DFT results

Compound, Symmetry, Theory, r2SCAN electronic dielectric constant, expt.
germania (GeO2), "I-42d, #122", r2SCAN meta-GGA, 2.67, GeO2 (P42/mnm): electronic permittivity 4.4 (along c)